DFT results

With PET-OMat-S (machine-learned potential), we obtain for Ta2In intermetallic in I4/mmm (on the lattice of V2In) (remark: without LO-TO splitting) a maximum zone-center phonon frequency (no LO-TO splitting) of 219 cm⁻¹.

Calculations on TiNbGaAl intermetallic in Pmmm with hybrid DFT (HSE06) yield a calculated energy band gap of 0.00 eV.

With DFT (PBEsol), we obtain for Ba3CoO6 in C2/m a lowest zone-center optical phonon frequency (negative if imaginary) of 86.00 cm⁻¹.

With LDA (VWN), we obtain for In2AgZn intermetallic in Pm an average DOS within approximately ±0.2 eV of the Fermi level of 0.320 states/eV per atom.

Calculations on the lead silicide Pb3Si5 in Cm with MACE-MPA-0 (machine-learned potential) yield an E_f of 0.33 eV/atom.

Calculations on the titanium ruthenium carbide TiRu3C in Pm-3m (on the lattice of ZrRu3C) with DFT (PBEsol) (remark: without LO-TO splitting) yield a maximum zone-center phonon frequency (no LO-TO splitting) of 529 cm⁻¹.

Calculations on Cu2Ge4SbAs5 in Cm with DFT (PBEsol) yield a bulk modulus of 68 GPa.

With hybrid DFT (HSE06), we obtain for the cadmium phosphide CdP2 in I4122 (remark: doubtful: it includes the strain energy of another functional's geometry) an E_f of -0.16 eV/atom.

With WC+SOC, we obtain for Mg1 S2 Se1 Zn2 in P3m1 (on the lattice of CdZn2S2Se) a calculated direct band gap of 1.298 eV.

Calculations on AlB2-type ZrB2 with DFT (r2SCAN) yield a unit cell dimension a of 3.169 Å, a lattice parameter c of 3.549 Å, a ρ_calc of 6.071 g/cm3, a mean nearest-neighbor separation of 2.069 Å and a mean nearest-neighbour (NN) distance of zirconium for a coordination number of 12 of 2.549 Å. Experimentally, it has a = 3.17 Å (AlB2 type) and a density of 6.1 g/cm³ (pore-free).

With PET-OMAD-S (machine-learned potential), we obtain for As2 Ga4 P1 Sb1 in Amm2 a Debye temperature from elastic wave velocities of 304.9 K.

Calculations on As2 Ca1 Mg2 O8 in P-3 with optPBE-vdW yield an atomic volume of 15.2 Å³/atom.

Calculations on Ca2 Ge2 Se3 Te1 in Pm with DFT (PBEsol) yield an E_f of -1.00 eV/atom.

Calculations on the cadmium magnesium zinc telluride CdMgZnTe3 in Cc with PET-OMat-S (machine-learned potential) yield an atomic volume of 33.4 Å³/atom.

With hybrid DFT (HSE06), we obtain for rhombohedral LaAlO3 in R-3c (+0.8% uniaxial strain along [0001]) a calculated direct band gap of 5.399 eV. As measured, unstrained LaAlO3 (R-3c) has a band gap of 5.6 eV (single crystal, optical measurement).

With hybrid DFT (HSE06), we obtain for CoPdO2 in R-3m (on the lattice of RhPdO2) a calculated energy band gap of 0.00 eV. Measurements on unstrained CoPdO2 (R-3m) find a band gap of 0 eV (a metal, no gap).